Calculated properties

Within DFT (r2SCAN), monoclinic RuSi₄P₄ (Cc) is found to have a volume of 17 Å³ per atom.
Within DFT (r2SCAN), AgAsS2 (Cc) is found to have a volume of 21 Å³ per atom. As measured, AgAsS2 (R-3) has a volume of 21.44 Å³/atom (diffraction).